First-principles data

formula & symmetry & system & method & remark & average volume per atom [Å³ per atom] & measured \\
\hline
Pt2Cu3Al5 & P4/mmm & +3.6% uniaxial strain along [110] & DFT-PBEsol & - & 13.8 & - \\
tetragonal ZnRu6Fe & P4/mmm, tetragonal & - & DFT-PBEsol & - & 13.0 & - \\
cubic BiAgSrBa & F-43m, cubic & (111) biaxial strain, ε = -1% & DFT-r2SCAN & - & 34.5 & - \\
ScTiMn4 & F-43m & spins up-up-down-down & BLYP & doubtful: the cell isn't fully relaxed & 13.6 & - \\
α-MoB2 & P6/mmm & +1.5% biaxial strain in the (11-20) plane & DFT-PBEsol & - & 8.8 & unstrained MoB2 (P6/mmm): volume 8.14 Å³/atom (diffraction) \\
orthorhombic TiSe & Pnma, orthorhombic & +1.6% axial strain in the [001] direction & DFT-PBEsol & - & 16.9 & unstrained TiSe (Pnma): volume 17.56 Å³/atom (diffraction) \\
monoclinic CoCa3C4 & C2/m, monoclinic & - & HSEsol & - & 14.9 & - \\
rhombohedral AlGdH6 & R-3m, rhombohedral & - & PET-OMat-S (machine-learned potential) & - & 8.7 & - \\